orthorhombic Ca₃SiO [Imma, #74], +1% uniaxial strain along [010]; r2SCAN; volume 21 Å³/atom; vs measured: unstrained Ca3SiO (Pnma): volume 20.98 Å³/atom (diffraction)
tetragonal TaPd [P4/nmm, #129], +1% uniaxial strain along [100]; r2SCAN; density of states within about 0.2 eV of the Fermi level 0.508 states/eV per atom; mean Fermi velocity 4.744 10⁵ m/s; energy relative to the unstrained cell 0.513 meV/atom; uniaxial stress, positive in tension 1.062 GPa
tetragonal Ba₂CuOsO₆ [I4/m, #87], -4.5% biaxial strain in the (001) plane, other dimensions held; PBEsol; net magnetic moment 0.1 μB/atom
ScPdLiAl [F-43m], on the lattice of ScNiLiAl; BEEF-vdW; density of states within about 0.2 eV of the Fermi level 0.810 states/eV per atom; mean Fermi velocity 2.940 10⁵ m/s